Calculated properties

* hexagonal MoW₃Te₈ in No. 187: r2SCAN+rVV10 minimum optical phonon frequency ω_min at the Γ point (imaginary modes negative) 72.20 cm-1
* rhombohedral KErS₂ in No. 166: MS-PBEl (remark: not the ground state) cell volume per atom 26.3 Å3/atom [experimental value: volume = 25.17 Å³/atom (296 K, diffraction)]
* trigonal Ga₃P₂As in No. 156, +1.5% equibiaxial strain in (0001): HSE06 calculated band gap 1.85 eV
* NaCl-type CdSe, -1% equibiaxial strain in (001): optB88-vdW electronic density of states near the Fermi level (within about 0.2 eV) 0.333 states/eV per atom, Fermi velocity averaged over the Fermi surface 3.916 10⁵ m/s, strain energy Es 1.789 meV/atom, mean in-plane normal stress in the tension-positive convention -1.236 GPa
* tetragonal LiCdPO₄ in No. 82: WC cell volume per atom 13.5 Å3/atom [experimental value: LiCdPO4 (Pna21): volume = 11.54 Å³/atom (diffraction)]
* chalcopyrite CdGeAs₂, uniaxially strained by +3% along [110]: AM05 cell volume per atom 25.6 Å3/atom
* orthorhombic HfTiVInC in No. 47: r2SCAN+SOC electronic density of states near the Fermi level (within about 0.4 eV) 0.662 states/eV per atom
* tetragonal Sn₄S₅ in No. 87: PET-OMAD-S (machine-learned potential) G_Hill 20.55 GPa, Hill-averaged Young's modulus 54.46 GPa, elastic stiffness coefficient c11 87.82 GPa, elastic stiffness coefficient c12 27.11 GPa, elastic stiffness coefficient c13 30.87 GPa, elastic stiffness coefficient c33 120.0 GPa